* ZrVSi2 [P4/mmm]: SevenNet-l3i5 (machine-learned potential) mean atomic volume 18.3 Å^3/atom
* Cd2CaSb2 [P-3m1]: PBEsol mean atomic volume 27.9 Å^3/atom [measured: volume = 28.44 Å³/atom (diffraction)]
* antifluorite lithium selenide: MS2 mean atomic volume 17.7 Å^3/atom [measured: volume = 18.05 Å³/atom (diffraction)]
* gamma-vanadium dihydride [Fm-3m], (001)-plane biaxial strain: -1.5%: r2SCAN mean atomic volume 6.0 Å^3/atom [measured: unstrained VH2 (Fm-3m): volume = 6.49 Å³/atom (diffraction)]